Calculated properties

Experiment gives unstrained Ag2BaSiS4 (I-42m) a smallest direct gap of 2.7 eV (powder, diffuse reflectance). According to PBE0, Ag2BaSiS4 [#23] (on the lattice of BaAg2SiSe4) has a theoretical lowest direct band-gap energy E_dir of 3.263 eV.
At the HSE06 level, potassium tellurate(IV) [#150] shows a theoretical band gap of 4.68 eV.